Simulation summary

| Compound | Symmetry | Case | Method | Result | lab value |
|---|---|---|---|---|---|
| Tc3Nb3Na2Te6 | P-6 | - | HSE | theoretical VBM–CBM gap 0.85 eV | - |
| ZnPo | F-43m | - | r²SCAN | formation energy -0.32 eV/atom | - |
| CuLiTe | F-43m | - | r2SCAN+rVV10 | mass per unit volume 5.57 g/cc; decomposition energy ΔEd (compound minus competing phases) 84 meV atom⁻¹; crystal binding energy relative to isolated atoms 3.29 eV/atom | - |
| K2PbNi2(CN)4 | Fmm2 | no spin | r²SCAN | mass per unit volume 3.67 g/cc; crystal binding energy relative to isolated atoms 5.01 eV/atom | - |
| K3RhO4 | I-42m | - | r²SCAN | mass per unit volume 3.05 g/cc; decomposition energy ΔEd (compound minus competing phases) 105 meV atom⁻¹; crystal binding energy relative to isolated atoms 3.61 eV/atom | - |
| Ni2BeGaGe | P3m1 | - | GGA-PBEsol | volume 12.2 Å^3/atom | - |
| PdCoK2F6 | P21/c | - | r2SCAN+U | formation energy -2.41 eV/atom | - |
| Ta2BaCsS6 | C2 | - | mBJ | theoretical TB-mBJ direct–fundamental bandgap difference ΔEg 0.53 eV | - |
| LuOCl | P4/nmm | - | HSE | theoretical smallest valence-to-conduction band separation at the same k-point 6.58 eV | - |
| LiCs2SbBr6 | Fm-3m | - | r2SCAN+rVV10 | theoretical smallest valence-to-conduction band separation at the same k-point 3.04 eV | - |
| MgN6 | I41/amd | - | r²SCAN | mass per unit volume 0.46 g/cc; decomposition energy ΔEd (compound minus competing phases) 321 meV atom⁻¹; crystal binding energy relative to isolated atoms 4.26 eV/atom | - |
| rocksalt-derived NbMg2N3 | C2/m | - | r²SCAN | clamped-ion permittivity ε∞ computed with the r2SCAN functional 8.35 | - |
| perovskite WLaN3 | - | - | HSE06 with spin-orbit coupling | theoretical VBM–CBM gap 1.92 eV | band gap 1.2 eV (powder) |
| VEuCa2O6 | R-3 | - | r²SCAN | formation energy -2.96 eV/atom | - |
| ReMn2O6 | P-31m | - | r²SCAN | maximum on-site magnetic moment 3.14 Bohr magnetons; magnetization 0.00 T; abs((N_↑ − N_↓)/(N_↑ + N_↓)) at EF 0.0 %; energy by which FM order is favored over the best competing order -147.1 meV per magnetic atom | - |
| Li3Fe3Te2O12 | P1 | - | r²SCAN | mass per unit volume 5.21 g/cc; decomposition energy ΔEd (compound minus competing phases) 23 meV atom⁻¹; crystal binding energy relative to isolated atoms 4.47 eV/atom | - |